Computed values

crystal  space group  case  method  calculated band-gap energy [eV]  expt.
monoclinic Cu2GeS3  Cc  [001]–[010] shear strain: +1.12%  HSE06  1.4  unstrained Cu2GeS3 (Cc): band gap 1.65 eV (powder, 295 K, quantum-efficiency edge)
MgCd3SSe3  P3m1  -3% biaxial strain in the (0001) plane  HSE06  1.9  -
SnS2  Fd-3m  at 1 GPa  r2SCAN  1.5  SnS2 (P-3m1): band gap 2.2 eV (n-type)
V2IrNi2Si4 (vanadium iridium nickel silicide)  P3m1  [0001] axis strained uniaxially by +2%  r2SCAN  0.0  -
Hg5SeTe4  I-4m2  +5.4% shear strain between [001] and [110]  LDA  0.0  -
SnO2  Fd-3m  -1.2% uniaxial strain along [110]  PBEsol  1.9  SnO2 (P42/mnm): band gap 3.7 eV (n-type)
KBa2BiO5 (potassium barium bismuth oxide)  Immm  -  LAK  1.9  -
2H delafossite CuCrO2  -  ferromagnetic alignment  LDA+U  1.7  CuCrO2 (R-3m): band gap 3.2 eV
CsCl-type PdIn  -  under biaxial strain of +3.6% in the (110) plane, other dimensions fixed  HSE06  0.0  unstrained PdIn (B2, Pm-3m): band gap 0 eV (a metal, no gap)
hexagonal BN  -  under biaxial strain of -4.5% in the (0001) plane  HSE06@PBE  5.2  unstrained BN (hexagonal, P63/mmc): band gap 6.0 eV (direct)
ordered ZrTe0.5Se0.5  Amm2  -  PBEsol  0.0  -
Pb2HgTe3 (lead mercury telluride)  Immm  -  PBEsol  0.0  -